Calculated properties

Formula	Space group	Case	Functional	Remark	CBM depth below vacuum [eV]	measured
In3PSb2	P3m1	(11-20)-oriented surface, film thickness 8.9 Å	DFT-PBEsol	-	3.92	-
2H-WS2	P63/mmc	sheet, 2 layers	DFT (LDA)	-	4.17	WS2 (R3m): electron affinity 3.62 eV (film, 1 layer, inverse photoemission with UPS)
γ-GaSe	-	isolated sheet, number of layers: 3	PBE+D3(BJ)	-	4.07	GaSe (phase not stated): electron affinity 3.35 eV
Sn2SeTe	R-3m	(11-20) surface, 8.6 Å film	hybrid DFT (HSE06)	-	3.79	-
SnBiSbTe4	R3m	isolated sheet, number of layers: 2	HSEsol	doubtful	4.48	-
rutile (TiO2)	-	(001)-oriented surface, film thickness 4.4 Å	DFT (LDA)	-	4.44	TiO2 (rutile, P42/mnm): electron affinity 3.9 eV (approximate)
ordered Hg0.4Zn0.6S	-	slab model of the (11-20) surface, ~8 Å thick, indexed on the ordered crystal's axes	DFT-PBEsol	-	4.39	-
tetragonal ZrO2	-	(100)-oriented surface, film thickness 3.6 Å	DFT (LDA)	-	2.97	ZrO2 (phase not stated): electron affinity 2.07 eV
wurtzite BN	-	(11-20)-oriented surface, film thickness 7.7 Å	SCAN	-	2.42	BN (cubic, F-43m): electron affinity -0.3 eV
LiMgN	-	slab model of the (101) surface, ~12 Å thick, outermost Li replaced by Ag	DFT-PBE	-	2.96	-
InScAl2O6	P2_1/c	(010)-oriented surface, film thickness 7.7 Å	DFT-PBE	-	4.26	-
ordered Mg0.5Zn0.5F2	Cmmm	(100)-oriented surface, film thickness 6.5 Å	optB88-vdW	-	4.97	-
tetragonal HfO2	-	(100)-oriented surface, film thickness 7.1 Å	optB88-vdW	-	2.47	HfO2 (phase not stated): electron affinity 2.7 eV
ordered Si0.5Sn0.5	Imm2	(100)-oriented surface, 4.2 Å layer with hydrogen surface passivation	DFT (r2SCAN)	-	2.98	-
TiS2	P6_3/mmc	isolated sheet, number of layers: 1	rev-vdW-DF2	-	6.20	-
ordered Ge0.25Si0.75	Pmc2_1	(010)-oriented surface, 6.7 Å layer with hydrogen surface passivation	HSE06@PBE	-	3.22	-
SiO2	-	slab model of the (110) surface, ~12 Å thick, outermost O replaced by S	DFT-PBE	-	4.03	-
orthorhombic InS	-	(001)-oriented surface, film thickness 5.9 Å	HSE06@PBE	-	4.60	-
γ-InSe	R3m	sheet, 1 layer	PBE+D3(BJ)	-	4.37	InSe (layered, R3m): electron affinity 4.45 eV (few layers)
SrTe2	Pa-3	(001)-oriented surface, film thickness 7.9 Å	DFT-PBE	-	3.55	-
GaAl2P3	P3m1	(11-20)-oriented surface, film thickness 7.7 Å	DFT-PBE	-	4.26	-
MoSSe	Cm	isolated sheet, number of layers: 2	HSE06@PBE	-	3.78	-
beta-Ga2O3	C2/m	(100) surface, 17.9 Å film	DFT (LDA)	-	5.22	electron affinity 4 eV (single crystal, (100) face, photoemission spectroscopy)
2H-SnS2	P-3m1	sheet, 4 layers	rVV10	-	5.54	SnS2 (P-3m1): electron affinity 4.16 eV (single crystal, 300 K, slight surface contamination, possible band bending, XPS and IPES)